Calculations on TaP [I41md, #109] (-4.5% strain applied along the [100] axis) with PBEsol yield a unit cell dimension c of 11.46 angstrom, a ρ of 11.52 g/cm³, a mean NN distance of 2.498 angstrom, a d_min(Ta–first shell) of 2.493 angstrom, a maximum first-shell bond length around tantalum of 2.521 angstrom and an average strain perpendicular to the loading direction of 1.565 %. As measured, unstrained TaP (I41md) has a density of 11.143 g/cm³ (X-ray). As measured, unstrained TaP (body-centred tetragonal, non-centrosymmetric, I41md) has a = 3.32, c = 11.34 Å (single crystal, 300 K, x-ray diffraction).
With PBEsol, we obtain for InGaP2 [P3m1, #156] an atomic volume of 22.7 Å³/atom.
Calculations on GeSi11 [P-4m2, #115] (+2.4% isotropic strain within the (001) plane) with PBE yield a (001) out-of-plane strain of -1.782 %.
Calculations on ScRuFe2O6 [R3, #146] with WC yield a net spin moment of 0.10 μB per atom.
Calculations on GeSi2 [I-4m2, #119] (-2% strain applied along the [001] axis) with PBE yield a minimum optical phonon frequency ω_min at the Γ point (imaginary modes negative) of 98.20 cm^-1.
Calculations on Ag5CdGe2 [Pmm2] with PBEsol yield a density of states within about 0.2 eV of the Fermi energy of 0.274 states/eV per atom.
With RPBE, we obtain for MgGeN2 [P21/c, #14] (+2% isotropic strain within the (010) plane) (remark: doubtful) a harmonic mean of the directional hole effective masses of 1.001 mₑ.
With SevenNet-0 (machine-learned potential), we obtain for MgCd5S3Se3 [P3m1, #156] a formation energy of -0.75 eV/atom.
With PW91, we obtain for Ag3Cu3Sn2 [Pmm2, #25] a density of states within about 0.2 eV of the Fermi energy of 0.263 states/eV per atom.
With LDA, we obtain for PbZnSSe [R3m] a formation energy of -0.47 eV/atom.
Calculations on Hf6ZrTaN8 [Fmm2] with MACE-MPA-0 (machine-learned potential) yield an atomic volume of 11.6 Å³/atom.
With EAM (force field), we obtain for ZrMoCu6 [Pmm2, #25] an atomic volume of 13.3 Å³/atom.
With optB88-vdW, we obtain for TiSiO4 [C2, #5] (+2% isotropic strain within the (010) plane) a computed Eg^dir of 3.428 eV.
Calculations on WSnSe4 [P-6m2, #187] with rev-vdW-DF2 yield a formation energy of -0.21 eV/atom.
Calculations on grattarolaite (Fe3PO7) (+1.2% isotropic strain within the (0001) plane) with PET-OMat-S (machine-learned potential) (remark: not the ground state) yield an atomic volume of 12.3 Å³/atom. Experimentally, unstrained Fe3PO7 (R3m) has a volume of 11.54 Å³/atom (diffraction).
Calculations on Hf3ZrO8 [C2/m, #12] (-1% isotropic strain within the (001) plane) with PBE yield a me* of 0.78 mₑ.